CsCl-type CdAu by DFT-PBE -> cell volume per atom 19.4 Å³/atom [measured: volume 18.30 Å³/atom (diffraction)]
LiH$_{2}$OCl (Cmcm) by WC -> cell volume per atom 10.7 Å³/atom [measured: volume 11.10 Å³/atom (diffraction)]
Li2PbHfSe4 (Pmm2), at 1 GPa by WC -> effective mass of electrons 0.41 m_0
LiInTe$_{2}$ (I4/mcm) by DFT-r2SCAN (remark: without LO-TO splitting) -> highest optical phonon frequency at Γ 195 cm⁻¹
ordered Cu$_{3}$P$_{0.5}$As$_{0.5}$ (P4/mmm) by DFT-PBEsol -> a-axis lattice constant 3.648 Å, cell parameter along the c axis 7.268 Å, density ρ 8.364 g/cm3, mean NN distance 2.541 Å
Sc$_{2}$AlN$_{3}$ (P$\bar{3}$m1), -1.6% strain applied along the [0001] axis by PBEsol0 -> theoretical energy band gap 1.96 eV
ordered SrHf$_{0.5}$Zr$_{0.5}$O$_{3}$ (Pmm2) by DFT-PBE (remark: doubtful) -> directionally averaged hole effective mass (harmonic mean) 1.737 m_0
rhombohedral KNbO$_{3}$ (R3m), uniaxial strain ∥ [11$\bar{2}$0]: +1%, transverse dimensions constant by DFT-PBE -> effective mass of electrons 0.90 m_0
Sn$_{3}$Ge$_{2}$Pb (Imm2) by PBE+SOC -> N(E) within ~0.2 eV of E$_{F}$ 0.099 states/eV per atom
Li$_{2}$PbSi (P6$_{3}$/mmc), external pressure of 1 GPa by DFT-PBEsol -> relative volume change -3.032 %
GeSc$_{2}$Se$_{2}$Te$_{2}$ (I$\bar{4}$m2), -1.2% (001) biaxial strain by DFT (LDA) -> cell volume per atom 24.1 Å³/atom
Nb$_{4}$BPSe$_{2}$ (P$\bar{3}$m1) by SevenNet-l3i5 (machine-learned potential) (remark: doubtful: it relaxed to a cell whose proportions differ from the given one's by over 8%) -> cell volume per atom 16.6 Å³/atom
ordered Hf$_{0.2}$Ti$_{0.8}$Se$_{2}$ (P$\bar{3}$m1), -1.2% (0001) biaxial strain by optB88-vdW -> cell volume per atom 22.7 Å³/atom
SrLuGaO$_{4}$ (I4mm) by HSE06@PBE -> theoretical energy band gap 5.09 eV
EuAl$_{2}$ (Fd$\bar{3}$m) by DFT-PBEsol -> total magnetic moment per atom 2.32 Bohr magnetons per atom
SbNbC$_{2}$, two-dimensional (2D) nanosheet, same cell size and shape as SbVC$_{2}$ by LDA+U (remark: doubtful) -> ionization energy 6.36 eV
Pb$_{2}$AsVO$_{6}$ (P4/mmm) by PET-OMat-S (machine-learned potential) -> shear modulus (VRH average) 73.46 GPa, isotropic Young's modulus in the Voigt–Reuss–Hill (VRH) scheme 190.2 GPa, elastic constant C$_{11}$ 247.4 GPa, elastic constant C$_{12}$ 133.6 GPa, elastic constant C$_{13}$ 103.5 GPa, elastic constant C$_{33}$ 222.2 GPa
alpha-Th, initial space group I4/mmm by r2SCAN+rVV10 (remark: doubtful) -> E − E$_{fcc}$ -13.53 meV per atom
CdS (P6$_{3}$/mmc), +3% biaxial strain in (11$\bar{2}$0), no Poisson relaxation by PET-OMat-S (machine-learned potential) -> E(ε) − E(0) 17.11 meV per atom, mean in-plane normal stress in the tension-positive convention 3.929 GPa
GeBi$_{3}$SbSe$_{7}$ (P3m1) by rVV10 (remark: without LO-TO splitting) -> highest optical phonon frequency at Γ 183 cm⁻¹
FeN (Fm$\bar{3}$m) by SevenNet-l3i5 (machine-learned potential) (remark: not the ground state) -> heat of formation 0.18 eV atom⁻¹
Ti$_{2}$W$_{2}$NiCu$_{3}$ (I4mm) by DFT-PBE -> heat of formation 0.08 eV atom⁻¹
HgMnTe$_{2}$ (P$\bar{4}$m2), +1.5% (001) biaxial strain by DFT-PBE -> highest spin moment of any atom 4.108 Bohr magnetons, E(ε) − E(0) 1.581 meV per atom, mean in-plane normal stress in the tension-positive convention 0.518 GPa
La$_{2}$Bi (I4/mmm) by MACE-MPA-0 (machine-learned potential) -> cell volume per atom 34.4 Å³/atom